Calculated properties

Formula, Space group, System, Method, Remark, Computed band gap [eV], experimental value
AmOBr, #129, -, rev-vdW-DF2+SOC, doubtful, 0.00, -
CuGeNS, #160, -, HSE, -, 0.00, -
SbO2IF8, #14, at a pressure of 6 GPa, DD-PBE0, -, 6.98, -
Sn2Si5C, #82, (001) plane strained biaxially by +2.4%, MS2, -, 0.33, -
TaV5Rh2, #115, "ε_biax = +2% in the (001) plane, all other strains zero", r²SCAN, -, 0.00, -
AgAlSiO4, I-4, on the lattice of AgAlGeO4, r²SCAN, -, 1.95, -
CaZrO3, #167, -, r2SCANh, -, 5.36, -
NaAlSiS4, #82, -, DD-RSH-CAM, -, 6.03, -
SrAg4, I4/mmm, +1.6% biaxial strain in the (100) plane, PBEsol+SOC, -, 0.00, -
C12H12Se4, #12, at a pressure of 4.5 GPa, HSEsol, -, 1.93, -
hexagonal InGaO3, #194, -, rSCAN, -, 2.18, "InGaO3 (β-Ga2O3 type, C2/m): band gap 3.3 eV (approximate)"
Co3Pt2, #164, -, PBEsol+SOC, -, 0.00, -
MnC18N5H16O4, #2, uniaxially strained by +4.5% along [001], RS-DDH, -, 3.94, -
Ru2Al3, #139, uniaxially strained by -0.75% along [100], HSE, -, 0.00, -
Ba4PtAg, #12, -, r2SCAN+rVV10, -, 0.00, -
CaMnF6, #149, -, HSE, -, 5.40, -
TiCo6Ge6, #191, "uniaxially strained by -2.25% along [0001], zero transverse strain", r²SCAN, -, 0.00, -
Ga2Al3N5, #12, -, LDA, -, 2.31, "Al0.6Ga0.4N (alloy, wurtzite, P63mc): band gap 4.72 eV (film, 295 K, optical transmission)"
HgMg7S6Se2, #156, -, HSE, -, 2.39, -
SO4, #15, -, rVV10+SOC, -, 0.00, -
CsGdO2, #194, -, HSE, -, 3.94, -
Ag8In2SnPbSb4, #65, -, HSE, -, 0.00, -
Pt2AgCu3, #123, -, r2SCAN+rVV10, -, 0.00, -
HfFeGa2, #63, -, HSE, -, 0.00, -